DFT results

O₄SiZr [I4₁/amd] by PBEsol => cell parameter a 6.618 Å, c-axis length 5.986 Å, density 4.644 g/cm^3, mean distance to the closest neighbouring atom 1.715 Å, average distance from Si to its 4 nearest neighbors 1.633 Å [lab value: a = 6.604, c = 5.98 Å (zircon, natural), density = 4670 kg/m³ (zircon)]
Hf₂N₃Zr₂ [R3m] by PBE => cell parameter a 3.220 Å, c-axis length 31.95 Å
PtSSe₅Sn₂ [Cm], As on the Se site (site 2 of 3), 20% As doping by PBE+D3(BJ) => cell parameter a 6.654 Å, b lattice parameter 11.58 Å, c-axis length 5.234 Å, mean dopant-site bond length (CN = 3) 2.658 Å, relative change in volume per atom -5.877 %
FeSb₂ [I4/mcm], Cr on the Fe site, substituted fraction x = 1/8 by PBEsol => cell parameter a 6.302 Å, c-axis length 5.679 Å, mean dopant-site bond length (CN = 10) 2.784 Å, relative change in volume per atom 0.879 %
MoPdS₆Ti [Cm], As on the S site (site 4 of 6), substituted fraction x = 1/18 by r2SCAN+D3(BJ) => cell parameter a 11.57 Å, b lattice parameter 3.162 Å, c-axis length 9.917 Å, mean dopant-site bond length (CN = 3) 2.558 Å, relative change in volume per atom 1.032 %
I₄LiNa₃ [P4̄3m], Mg on the Li site, substituted fraction x = 1/4 by PBEsol => cell parameter a 6.924 Å, mean dopant-site bond length (CN = 4) 2.986 Å, relative change in volume per atom 2.131 %
HfS₂Se₂Zr [P3m1], As on the S site (next to 3 Hf), 1-in-8 doping, with +2.4% equibiaxial strain parallel to (0001) by PBE+D3(BJ) => cell parameter a 3.759 Å, c-axis length 11.58 Å, mean dopant-site bond length (CN = 3) 2.658 Å, relative change in volume per atom -0.948 %
Ni2SbTe2 [P63/mmc], Mn substituting for Ni, 25% Mn by rev-vdW-DF2 => cell parameter a 3.920 Å, c-axis length 16.10 Å, mean dopant-site bond length (CN = 7) 2.700 Å, relative change in volume per atom 2.732 %
Hf2Au3In3 [P-4m2] by PBE => cell parameter a 4.290 Å, c-axis length 8.818 Å, density 13.22 g/cm^3, mean distance to the closest neighbouring atom 3.030 Å, average distance from Hf to its 12 nearest neighbors 3.062 Å
Ga₂InSb₃ [P3m1], Sn on the In site, substituted fraction x = 1/4 by PBEsol => cell parameter a 4.450 Å, c-axis length 10.82 Å, mean dopant-site bond length (CN = 4) 2.829 Å, relative change in volume per atom 1.059 %
Co₂Fe [I4/mmm] by PBEsol => cell parameter a 2.462 Å, c-axis length 10.61 Å, density 8.969 g/cm^3, mean distance to the closest neighbouring atom 2.425 Å, separation of the closest pair of atoms 2.407 Å
Ga₃Y [P6₃/mmc] by PBEsol => cell parameter a 6.217 Å, c-axis length 4.475 Å
Li2HfMoO6 [R3], V substituting for Mo, 1 in 4 by PBE => cell parameter a 5.188 Å, c-axis length 13.92 Å, mean dopant-site bond length (CN = 6) 1.919 Å, relative change in volume per atom -0.648 %
C₃Ta₂V [I4/mmm] by PBEsol => cell parameter a 3.084 Å, c-axis length 13.11 Å, density 11.96 g/cm^3, mean distance to the closest neighbouring atom 2.132 Å, separation of the closest pair of atoms 2.108 Å
pyrite-type PdSe₂ by PBEsol => cell parameter a 6.151 Å, density 7.545 g/cm^3, mean distance to the closest neighbouring atom 2.490 Å, average distance from Se to its 4 nearest neighbors 2.540 Å [lab value: PdSe2 (distorted pyrite-type orthorhombic, Pbca): density = 6.77 g/cm³]
WSnSe4 [P-6m2], Sb substituting for Se (next to 3 W), 25% Sb by rev-vdW-DF2 => cell parameter a 3.667 Å, c-axis length 12.08 Å, mean dopant-site bond length (CN = 3) 2.771 Å
STeZn₂ [R3m], Ga on the Zn site (next to 3 S and 1 Te), 25% Ga doping by PBEsol => cell parameter a 4.162 Å, c-axis length 19.45 Å, mean dopant-site bond length (CN = 4) 2.516 Å, relative change in volume per atom 3.808 %
hexagonal close-packed Rh by PBE => cell parameter a 2.724 Å, c-axis length 4.385 Å, density 12.13 g/cm^3, mean distance to the closest neighbouring atom 2.698 Å, separation of the closest pair of atoms 2.698 Å [lab value: Rh (Fm-3m): density = 12.44 g/cm³ (at STP)]
HfN₃TiZr [P3m1], P on the N site (next to 3 Ti and 3 Zr), substituted fraction x = 1/12 by PBEsol => cell parameter a 3.188 Å, c-axis length 7.735 Å, mean dopant-site bond length (CN = 6) 2.393 Å, relative change in volume per atom 4.620 %
HfSe₆TaZr [Cm] by PBE+D3(BJ) => cell parameter a 13.68 Å, b lattice parameter 3.616 Å, c-axis length 8.731 Å, density 7.422 g/cm^3, mean distance to the closest neighbouring atom 2.627 Å, lattice angle β of the conventional cell 106.7 °
Bi₂ClLuO₄ [P4/mmm] by PBE => cell parameter a 3.854 Å, c-axis length 9.033 Å [lab value: a = 3.823, c = 8.856 Å (powder X-ray diffraction)]
Al₂Cu [P3̄m1] by r²SCAN => cell parameter a 2.829 Å, c-axis length 6.180 Å
AuIn2 [Fm-3m] by PBEsol => cell parameter a 6.530 Å, density 10.18 g/cm^3, mean distance to the closest neighbouring atom 2.827 Å, separation of the closest pair of atoms 2.827 Å [lab value: a = 6.519 Å (CaF2 type), density = 10.3 g/cm³]
AsLiSe₂ [C2/m] by PBEsol => cell parameter a 7.696 Å, b lattice parameter 7.682 Å, c-axis length 5.567 Å